SmIrSb (space group No. 62) was studied in r2SCAN (remark: 4f levels left out), where its calculated band gap with spin-orbit coupling equals 0.00 eV.

Within r2SCAN, NbPd8Zn2 (space group No. 12) is found to have a nearest neighbours (Pd–Zn) of 2.60 Å and a nearest neighbours (Nb–Pd) of 2.69 Å.

La3Ag2Ga4 (space group No. 12) was studied in r2SCAN, where its reflectance (450 nm) equals 53 %, its reflectance (550 nm) equals 55 %, its reflectance (633 nm) equals 59 % and its reflectance (650 nm) equals 59 %.

Within r2SCAN, UO3 (space group P212121) is found to have a volume of 13 Å³ per atom. Experimentally, UO3 (Pm-3m) has a volume of 18.06 Å³/atom (diffraction).

Within r2SCAN+rVV10, Pb9(ClO4)2F16 (space group R-3) is found to have a hydrostatic bulk modulus of 47.1 GPa.

The Mössbauer hyperfine parameters of 119Sn in La2Ni3AgSn4 (space group No. 115) was studied in r2SCAN, where its mean isomer shift against CaSnO3 or SnO2 equals 1.73 mm/s.

Within r2SCAN, Ba2PtO4 (space group No. 139) is found to have a field gradient Vzz (Ba) of -1.85 ×10²¹ V/m², a field gradient's asymmetry (Ba) of 0.00, a quadrupole coupling size (Ba) of 10.6 MHz and a highest NQR line (Ba) of 5.28 MHz.

Within r2SCAN shifted to the HSE06 gap, KCu2(SO4)2(OH)2 (space group No. 12) is found to have a calculated onset above band gap of 0.00 eV, an onset of direct absorption at 10 per μm of 2.30 eV, a direct absorption at 589 nm of 0.00 per μm and an efficiency of an ideal solar cell 0.5 μm thick by direct absorption of 16.7 %.

Ce6Ru2Hg (space group No. 12) was studied in r2SCAN, where its field gradient Vzz (Ru) equals 20.4 ×10²¹ V/m², its field gradient's asymmetry (Ru) equals 0.16, its quadrupole coupling size (Ru) equals 227 MHz and its highest NQR line (Ru) equals 67.6 MHz.

Within r2SCAN, CaAg5Zn7 (space group No. 44) is found to have a width of hyperbolic range of 0.00 eV and a mean interband ε2 from 800 to 2500 nm of 60.

Within r2SCAN+rVV10, CsTl2NbBr8 (space group No. 10) is found to have an energy above hull of 73 meV/atom, a cohesive energy of 3.14 eV/atom, a density of 5.01 g/cm³ and a formation energy with spin-orbit coupling of -1.105 eV/atom.

Pd9InSn2 (space group P4/mmm) was studied in r2SCAN, where its colour CIELAB (L*) equals 85, its colour CIELAB (a*) equals 1, its colour CIELAB (b*) equals 3 and its colour CIELAB (C*) equals 3.

TaVMo3 (space group No. 63) was studied in r2SCAN, where its states at the Fermi level equals 0.53 per eV per atom.

Within r2SCAN, Ca2NbN3 (space group No. 15) is found to have a hole mass (at 7° from [10−1]) of 0.32 m_e, a hole mass (at 26° from [101]) of 1.2 m_e and a hole mass (along b) of 1.3 m_e.

Within r2SCAN, Zr4GaGe (space group P4/mcc) is found to have a volume of 20 Å³ per atom.

Sr2Cu6Sb5 (space group No. 139) was studied in r2SCAN, where its resistivity times mean free path along worst axis equals 44.9 ×10⁻¹⁶ Ω m².